{"formula": "NaMg2AlTe4", "sg": "Pc", "xc": "r2SCAN+rVV10", "formation energy per atom [eV per atom]": -0.89}
{"formula": "CaBe2Al2N4", "sg": "P4/m", "xc": "r²SCAN", "mean atomic volume [Å³/atom]": 9.6}
{"formula": "NiPdSi", "sg": "P4/nmm", "case": "V_Ni[0]", "xc": "r²SCAN", "M_tot(with vacancy) − M_tot(pristine) [μ_B]": 0.00}
{"formula": "Li2SiTeS2", "sg": "Cmc2_1", "xc": "HSE06+D3", "mean atomic volume [Å³/atom]": 21.1}
{"formula": "Au3NbTe4", "sg": "P-43m", "case": "(100) surface, against: TiO2", "xc": "HSE06, as a correction to r2SCAN+rVV10", "IP (HSE06) [eV]": 4.68, "depth of the HSE06 conduction band minimum below the vacuum level [eV]": 3.10}
{"formula": "LiY7Ni7TiF40", "sg": "P1", "xc": "r2SCAN+U", "elastic shear modulus [GPa]": 34, "modulus of elasticity [GPa]": 90}
{"formula": "thenardite-type silver sulphate", "xc": "r²SCAN", "mass per unit volume [g/cm^3]": 5.41, "formation energy ΔE_cp relative to the most competing phases [meV per atom]": -38, "cohesive energy per atom [eV per atom]": 3.85, "measured": "density = 5450 kg/m³ (302 K)"}
{"formula": "LiCuMgSnS4", "sg": "Pc", "xc": "HSE", "net spin moment [Bohr magnetons per atom]": 0.00}
{"formula": "TaSbO4", "sg": "Pbcn", "xc": "r²SCAN", "calculated band-gap energy [eV]": 2.66, "measured": "TaSbO4 (Pna21): band gap = 3.7 eV (powder, diffuse reflectance)"}
{"formula": "Zr3Ru12AlC4", "sg": "Cmmm", "xc": "r²SCAN", "net spin moment [Bohr magnetons per atom]": 0.00}
{"formula": "PbGaF7", "sg": "P2_1/c", "xc": "G0W0@r2SCAN", "calculated G₀W₀ gap [eV]": 4.80}
{"formula": "KBa3Zr3O8F3", "sg": "P4/nmm", "case": "spin-restricted", "xc": "r2SCAN+rVV10", "mass per unit volume [g/cm^3]": 5.52, "cohesive energy per atom [eV per atom]": 6.49}
{"formula": "SrY2Sc2Si2S", "sg": "P4/nmm", "xc": "r²SCAN", "elastic shear modulus [GPa]": 47, "modulus of elasticity [GPa]": 115}
{"formula": "LiMgMn2Te4", "sg": "I-4", "xc": "r²SCAN", "formation energy per atom [eV per atom]": -0.71}
{"formula": "SrLaSc3RuSn2", "sg": "P4/mmm", "xc": "r²SCAN", "mean atomic volume [Å³/atom]": 26.9}
{"formula": "Zr11SnN16", "sg": "Pm", "xc": "r²SCAN", "calculated band-gap energy [eV]": 1.38}
{"formula": "Cs2GaAlSe4", "sg": "C2/c", "xc": "r²SCAN", "mean atomic volume [Å³/atom]": 32.3}
{"formula": "LiAlC", "sg": "P4/nmm", "xc": "DD-r2SCANH", "calculated band-gap energy [eV]": 2.78}
{"formula": "ZrCu2As2", "sg": "P-3m1", "xc": "r2SCAN+rVV10", "mean atomic volume [Å³/atom]": 16.9}
{"formula": "Ti7Nb2N9", "sg": "R-3m", "xc": "r²SCAN", "mass per unit volume [g/cm^3]": 6.13, "formation energy ΔE_cp relative to the most competing phases [meV per atom]": 5, "cohesive energy per atom [eV per atom]": 6.73, "DOS(E_F) [per eV per atom]": 0.42}
{"formula": "wurtzite beryllium oxide", "xc": "r²SCAN", "mass per unit volume [g/cm^3]": 3.03, "formation energy ΔE_cp relative to the most competing phases [meV per atom]": -2964, "cohesive energy per atom [eV per atom]": 6.30, "measured": "density = 3.03 g/cm³ (wurtzite), cohesive energy = 281 kcal/mol (experimental atomization energy per formula unit)"}
{"formula": "OsGe (221)", "sg": "P2_13", "xc": "r²SCAN", "remark": "may be polar", "E_surf [J/m²]": 1.84}
{"formula": "CsCl-type barium sulfide", "xc": "HSE", "calculated band-gap energy [eV]": 2.46, "measured": "BaS (rock salt, Fm-3m): band gap = 3.8 eV (indirect)"}
{"formula": "Ca5Ge2Po2", "sg": "Cmce", "xc": "HSE", "calculated band-gap energy [eV]": 1.42}